DFT results

Compound & Symmetry & Functional & Result & measured \\
\hline
monoclinic Bi2YInO6 & Pc & DFT-PBEsol & photon energy at which the absorption coefficient reaches 10 μm⁻¹ 3.202 eV; reflectance R at λ = 589 nm 20.81 %; 589 nm refractive index 2.678; Im(ñ) at 589 nm 0.000; 193 nm refractive index 1.991; Im(ñ) at 193 nm 1.623 & - \\
orthorhombic CuAgHgSiSe2Te2 & Aem2 & DFT (LDA) & photon energy at which the absorption coefficient reaches 10 μm⁻¹ 1.319 eV; reflectance R at λ = 589 nm 34.85 %; 589 nm refractive index 3.243; Im(ñ) at 589 nm 1.381; 193 nm refractive index 1.652; Im(ñ) at 193 nm 2.108 & - \\
monoclinic ZnSbI & P21/m & rev-vdW-DF2 & photon energy at which the absorption coefficient reaches 10 μm⁻¹ 1.742 eV; reflectance R at λ = 589 nm 31.21 %; 589 nm refractive index 3.400; Im(ñ) at 589 nm 0.641; 193 nm refractive index 1.374; Im(ñ) at 193 nm 1.508 & - \\
monoclinic AlBiTaNbO8 & P2 & TASK & photon energy at which the absorption coefficient reaches 10 μm⁻¹ 3.928 eV; reflectance R at λ = 589 nm 15.00 %; 589 nm refractive index 2.264; Im(ñ) at 589 nm 0.000; 193 nm refractive index 2.376; Im(ñ) at 193 nm 1.065 & - \\
tetragonal scandium niobate & I41/a & DFT-HSE06 & photon energy at which the absorption coefficient reaches 10 μm⁻¹ 5.358 eV; reflectance R at λ = 589 nm 14.79 %; 589 nm refractive index 2.250; Im(ñ) at 589 nm 0.000; 193 nm refractive index 2.822; Im(ñ) at 193 nm 0.990 & - \\
In2Ga2Te3S3 & Cm & HSE06+D3(BJ) & photon energy at which the absorption coefficient reaches 10 μm⁻¹ 2.259 eV; reflectance R at λ = 589 nm 30.41 %; 589 nm refractive index 3.438; Im(ñ) at 589 nm 0.257; 193 nm refractive index 1.957 & - \\
monoclinic TeSe2O6 & P21/c & PBE0-1/3 & photon energy at which the absorption coefficient reaches 10 μm⁻¹ 4.513 eV; reflectance R at λ = 589 nm 12.06 %; 589 nm refractive index 2.064; Im(ñ) at 589 nm 0.000; 193 nm refractive index 1.851; Im(ñ) at 193 nm 0.609 & - \\
kesterite copper zinc germanium sulfide & I-4 & mBEEF & photon energy at which the absorption coefficient reaches 10 μm⁻¹ 1.896 eV; reflectance R at λ = 589 nm 30.89 %; 589 nm refractive index 3.145; Im(ñ) at 589 nm 1.010; 193 nm refractive index 2.765; Im(ñ) at 193 nm 1.172 & refractive index = 2.65 (at 886 nm, variable-angle spectroscopic ellipsometry) \\
monoclinic MoW3S4Se4 & Pm & rev-vdW-DF2 & photon energy at which the absorption coefficient reaches 10 μm⁻¹ 1.883 eV; reflectance R at λ = 589 nm 43.56 %; 589 nm refractive index 4.775; Im(ñ) at 589 nm 0.704; 193 nm refractive index 1.697; Im(ñ) at 193 nm 2.335 & - \\
Cs3RbLi2Sb2 & Pm & DFT-PBEsol & photon energy at which the absorption coefficient reaches 10 μm⁻¹ 1.725 eV; reflectance R at λ = 589 nm 39.20 %; 589 nm refractive index 3.540; Im(ñ) at 589 nm 1.637; 193 nm refractive index 0.971; Im(ñ) at 193 nm 0.931 & - \\
triclinic K2Al2SeS3 & P1 & DFT-PBEsol & photon energy at which the absorption coefficient reaches 10 μm⁻¹ 4.188 eV; reflectance R at λ = 589 nm 14.06 %; 589 nm refractive index 2.200; Im(ñ) at 589 nm 0.000; 193 nm refractive index 2.484; Im(ñ) at 193 nm 1.696 & - \\
cubic BaSrAgSb & F-43m & DFT-HSE06 & photon energy at which the absorption coefficient reaches 10 μm⁻¹ 0.826 eV; reflectance R at λ = 589 nm 35.46 %; 589 nm refractive index 2.773; Im(ñ) at 589 nm 1.718; 193 nm refractive index 0.792; Im(ñ) at 193 nm 1.528 & - \\